Computed values

According to GFN1-xTB (tight binding), GaB$_3$N$_3$P (Pmm2) (P = 8 GPa) has a hole mass (harmonic mean over directions) of 0.619 m_e.
At the DFT (PBEsol) level, Ta5Ge3 (I4/mcm) (+1% biaxial strain in the (001) plane) shows a density of states within about 0.4 eV of the Fermi level of 0.387 states/eV per atom.
At the DFT (PBE) level, HfSi3C2Ge2 (P3m1) shows a density of states within about 0.2 eV of the Fermi level of 0.325 states/eV per atom.
According to DFT (PBEsol), barium aluminum tantalate (Ba$_2$AlTaO$_6$) (P4/mmm) has a shear modulus (Hill average) of 114.8 GPa, a Young's modulus (Hill average) of 281.9 GPa, an elastic constant C11 of 343.8 GPa, an elastic constant C12 of 105.3 GPa and an elastic constant C13 of 106.3 GPa.
According to HSE06@PBE, Ca$_2$HfSnO$_6$ (Fm$\bar{3}$m) (P = 4.5 GPa) has a computed band gap of 5.6 eV.
At the DFT (r2SCAN) level, Hf6CN3 (Pm) (+1.5% biaxial strain in the (100) plane) shows a computed band gap of 0.0 eV.
At the optB88-vdW level, BAl$_3$P$_2$As$_2$ (P3m1) shows an elastic constant C13 of 35.77 GPa, an elastic constant C33 of 201.5 GPa, an elastic constant C44 of 40.41 GPa, a Poisson's ratio (Hill average) of 0.245, a Vickers hardness (empirical estimate) of 7.582 GPa and a longitudinal speed of sound in a polycrystal of 6.855 km/s.
According to DFT (LDA), rocksalt lead monoselenide ((110) biaxial strain, ε = -0.8%) has a volume of 27 Å³ per atom. In experiments on unstrained PbSe (Fm-3m), the volume is 28.45 Å³/atom (120 K, diffraction).